Computed values

Formula  Space group  System  Theory  Remark  Result  expt.
ordered In0.5Al0.5Sb  #156  -  r²SCAN  -  volume 32.3 Å³/atom  -
dolomite-type BaB2TiO6  R-3  -  GGA-PBEsol  -  volume 12.0 Å³/atom  volume 11.92 Å³/atom (diffraction)
NiCo2S4  #227  -3% [001] uniaxial strain  GGA-PBEsol  -  volume 13.7 Å³/atom  -
CdO  #194  -  LDA  doubtful: it includes the strain energy of another functional's geometry  energy relative to the zinc blende structure 294.9 meV/atom  -
Cs2AgSbI6  P4/mmm  +1.2% biaxial strain in the (100) plane  WC  -  mean in-plane stress, positive in tension 0.442 GPa  -
ordered Ga3.5Al0.5NAs3  #160  -  MACE-MPA-0 (machine-learned potential)  -  bulk modulus 72 GPa  -
InBAs2  P-4m2  +1.5% biaxial strain in the (001) plane  GGA-PBE  -  lowest optical phonon at the zone centre (negative if imaginary) 76.52 cm⁻¹  -
ZnSeO4  #63  -  GGA-PBE  -  calculated smallest direct gap 2.162 eV  -
ReSSe  #186  -  revTPSS  -  density of states within about 0.2 eV of the Fermi level 0.707 states/eV per atom  -
rock-salt AlAs  #225  -  GFN1-xTB (tight binding)  -  elastic Debye temperature 342.4 K  AlAs (sphalerite, F-43m): Debye temperature 417 K
Fe3CoNi8  #47  -  LDA  -  density of states within about 0.4 eV of the Fermi level 0.876 states/eV per atom; spin polarisation near the Fermi level -50.39 %; largest spin moment on one atom 2.799 μB  -
Ag3In  #164  -  rVV10  doubtful: it includes the strain energy of another functional's geometry  formation energy 0.08 eV/atom  -